Simulation summary

hexagonal AlCo3Ge2 (P6/mmm, hexagonal), lattice fixed to that of SnCo3Ge2
functional: r2SCAN
calculated electronic band gap: 0.00 eV

monoclinic Co2MnTa2V (C2/m, monoclinic)
functional: MACE-MPA-0 (machine-learned potential)
bulk modulus B: 198 GPa

Y2AgAuTe (P-6m2)
functional: MACE-MPA-0 (machine-learned potential)
minimum optical phonon frequency ω_min at the Γ point (imaginary modes negative): 49.63 cm-1

tetragonal AlIn2 (P4/mmm, tetragonal)
functional: HSE06
remark: doubtful
mean Fermi speed: 10.95 10⁵ m/s

CsLiMnTe2 (I-4m2), +0.8% biaxial strain in the (001) plane
functional: PBEsol
remark: not the ground state; without LO-TO splitting
top zone-centre optical mode: 320 cm-1

tetragonal Co2NbSi2 (I4/mmm, tetragonal), biaxial ε∥ = +1.6%, (100) plane
functional: mBEEF
density of states within about 0.2 eV of the Fermi energy: 0.434 states/eV per atom
strain energy per atom: 7.306 meV per atom
average in-plane stress (σxx + σyy)/2 (tensile > 0): 6.184 GPa

RuCu8 (I4/mmm)
functional: HSE06
density of states within about 0.2 eV of the Fermi energy: 0.368 states/eV per atom

tetragonal GaIr2Zn (P4/mmm, tetragonal)
functional: mBEEF
formation energy: -0.35 eV per atom

trigonal MnNi9Pt2 (P-3m1, trigonal)
functional: SOGGA11
volume per atom: 12.6 A^3/atom

tetragonal AgBa2 (I4/mcm, tetragonal)
functional: HSE06
minimum optical phonon frequency ω_min at the Γ point (imaginary modes negative): 17.39 cm-1

trigonal KSTl (P3m1, trigonal), lattice fixed to that of RbTlS
functional: SCAN+rVV10
calculated lowest direct bandgap: 1.819 eV

Ba2Eu2InGa3Al4 (I4mm)
functional: HSE06
calculated electronic band gap: 0.00 eV

GeS2 (Ibam), on the lattice of SiS2
functional: LDA
minimum optical phonon frequency ω_min at the Γ point (imaginary modes negative): 89.31 cm-1

monoclinic MgMoO4 (C2/c, monoclinic)
functional: DD-r²SCANH
calculated lowest direct bandgap: 5.553 eV
experiment: MgMoO4 (C2/m): optical gap 4.97 eV (the energy at which the edge's Urbach tails converge, from 100 to 500 K, by optical absorption, on a single crystal)

orthorhombic Nb2Pd (Fmmm, orthorhombic), biaxial ε∥ = +0.5%, (100) plane
functional: r²SCAN+rVV10
density of states within about 0.2 eV of the Fermi energy: 0.683 states/eV per atom
mean Fermi speed: 5.299 10⁵ m/s
strain energy per atom: 0.457 meV per atom
average in-plane stress (σxx + σyy)/2 (tensile > 0): 0.882 GPa

monoclinic CdMgS2Se2Zn2 (C2, monoclinic)
functional: r2SCAN
remark: without LO-TO splitting
top zone-centre optical mode: 354 cm-1